HSE06 gives chalcopyrite copper thiogallate (space group I-42d) a volume per atom of 18.9 Å³/atom. When CuGaS2 (I-42d) is measured, the volume is 18.75 Å³/atom (diffraction).
rigid-ion Morse (force field) gives ZnSnO3 (space group I4/mcm) a volume per atom of 12.0 Å³/atom.